Simulation summary

With GGA-PBEsol, we obtain for Mn3Fe3Co2Ni4 in P4mm a C13 of 176.3 GPa, a C33 of 381.4 GPa, a C44 of 171.1 GPa, a largest local spin magnetic moment μ_spin of 2.505 μ_B and a polycrystalline Poisson's ratio ν (Hill average) of 0.265. With HSE06+D3, we obtain for an isolated sheet of calcium hydride iodide (CaHI) in P4/nmm (layer number N = 1) a theoretical min. direct gap of 5.131 eV. With MS1, we obtain for TaWS2Se2 in Pm an electronic density of states near the Fermi level (within about 0.4 eV) of 0.367 states/eV per atom. Calculations on CdTe in Pnma with Stillinger-Weber (force field) yield a volume of 40.7 A^3/atom. In experiments on CdTe (F-43m), the volume is 34.01 Å³/atom (diffraction). Calculations on a (001)-oriented film of Hf₂O (around 8 angstroms thick, outermost hafnium swapped out for zirconium) with HSE06 hybrid DFT yield a WF of 3.17 eV. With HISS, we obtain for Y₃Se₂(10-11) surface in R-3c (film 8.5 angstroms in thickness) (remark: doubtful: it includes the strain energy of another functional's geometry) a surface energy per unit area of 0.87 J/m2. Calculations on Zr₄VCN₄(1 1 0) surface in I4mm (film 6.8 angstroms in thickness) with r2SCAN meta-GGA yield a WF of 2.53 eV. With HSE06 hybrid DFT, we obtain for Ga₄P₃Sb(1 0 0) surface in I-42m (film 8.4 angstroms in thickness) (remark: doubtful: the cells may differ in a second way, such as a distortion that only some of them made, so their differences needn't come from the stated change) a theoretical bandgap of 0.24 eV. With GGA-PBEsol, we obtain for substitutional Se on the O site in LuCu₆O₈ in I4/mmm (1/16 substitution) an electronic density of states near the Fermi level (within about 0.4 eV) of 0.432 states/eV per atom. With v2-sregTM, we obtain for SmRu₂Ge₂(1 0 0) surface in I4/mmm (film 4.2 angstroms in thickness) (remark: doubtful) a WF of 4.31 eV. With r2SCAN meta-GGA, we obtain for BaAuSn in P63/mmc an electronic density of states near the Fermi level (within about 0.4 eV) of 0.783 states/eV per atom. With r2SCAN meta-GGA, we obtain for moganite (silicon dioxide) a reciprocal of the direction-averaged inverse hole effective mass of 2.940 m_e. Calculations on N substituting for C in Sc4CSn2 in I4/mmm (1 in 5) with r2SCAN+SOC (remark: doubtful: it includes the strain energy of another functional's geometry) yield a substitution energy of -1.98 eV. With r2SCAN meta-GGA, we obtain for La₄YSn₃(1 0 1) surface in I4/mcm (film 13.9 angstroms in thickness) a mean NN distance of 3.221 Å, a film thickness (nucleus to nucleus) of 12.53 Å and a smallest interatomic separation of 3.041 Å. With r2SCAN+rVV10, we obtain for the (010) surface of Rb2CaZn2Se4 in C2/m (4.1 Å film) a theoretical bandgap of 2.73 eV. Calculations on a neutral Ca antisite on the Cr site in CaCr₂B₆ in Immm (27-atom supercell, elemental reference states) with BEEF-vdW (remark: doubtful: it includes the strain energy of another functional's geometry) yield a formation energy E_f of 5.61 eV. With optPBE-vdW, we obtain for a sheet of MoReS3Se in Cm (2 layers) (remark: doubtful) a WF of 4.37 eV. Calculations on the (010) surface of In5N2AsSb2 in Cm (4.0 Å film) with HSE06 hybrid DFT (remark: doubtful: it includes the strain energy of another functional's geometry) yield a surface energy per unit area of 0.30 J/m2. With HSE06 hybrid DFT, we obtain for a neutral vacancy on the Cu sublattice (6-fold site) in YCu₇O₁₂ in Im-3 (40-site supercell) an electronic density of states near the Fermi level (within about 0.4 eV) of 0.172 states/eV per atom. Calculations on NbWS₂Te₂ in Cm with TM (remark: doubtful: it includes the strain energy of another functional's geometry) yield an E_form of -0.68 eV atom⁻¹. Calculations on Y₄Ir₂Pd in R-3m with GGA-PBEsol yield a min. optical phonon freq. at Γ (imag. as negative) of 73.00 cm^-1. Calculations on RuAl₂ in I4/mmm with HSE03 yield a theoretical largest eigenvalue gap in the neighborhood of the Fermi level of 0.304 eV and a theoretical ε(lowest unoccupied) − ε(highest occupied) of 0.304 eV. Experiment gives RuAl2 (Fddd) a band gap of 0.3 eV (polycrystal, 95% dense, Arrhenius fit of resistivity above 500 K). With GGA-PBEsol, we obtain for CsAgTeCl₆ in P312 (remark: doubtful) a m_e* of 1.72 m_e. Calculations on substitutional Br on the S site in zinc-blende beryllium sulphide (x_Br = 3.7%) with HSE06 hybrid DFT (remark: doubtful) yield a total magnetic moment per cell of 0.000 μ_B and a largest local spin magnetic moment μ_spin of 0.000 μ_B. Calculations on the (110) surface of GeSi2 in I41/amd (12.4 Å film, hydrogen-capped) with HSE06 hybrid DFT yield a theoretical min. direct gap of 1.677 eV. Calculations on zinc(II) selenide (ZnSe) in P4₂/mnm with HSE06 hybrid DFT yield a theoretical bandgap of 2.56 eV. Measurements on ZnSe (F-43m) find a band gap of 2.7 eV (bulk). Calculations on VH₄O₂I₂ in C2/m with DD-r2SCANH yield a largest local spin magnetic moment μ_spin of 2.691 μ_B. Calculations on PtNi₂Cu₃(0 1 0) surface in Cm (film 7.8 angstroms in thickness) with GGA-PBEsol yield a net magnetization of 0.17 Bohr magnetons per atom. With GGA-PBEsol, we obtain for a neutral vacancy on the Sc sublattice (site 1 of 3) in Sc₇P₃ in P6₃mc (40-site supercell) an electronic density of states near the Fermi level (within about 0.4 eV) of 1.025 states/eV per atom. Calculations on the (110) surface of SrCa2Au3 in P4/mmm (12.9 Å film) with HISS yield a theoretical bandgap of 0.00 eV. Calculations on a (100)-oriented film of WPd₃ (~9 Å thick ({0001} of the parent hexagonal lattice), outermost Pd replaced by Ni) with HSE12s yield a WF of 4.94 eV. With GAM, we obtain for a neutral vacancy on the O sublattice (3-fold site) in LiAlSi₂O₆ in C222 (40-site supercell) a theoretical largest eigenvalue gap in the neighborhood of the Fermi level of 4.335 eV and a theoretical ε(lowest unoccupied) − ε(highest occupied) of 4.335 eV.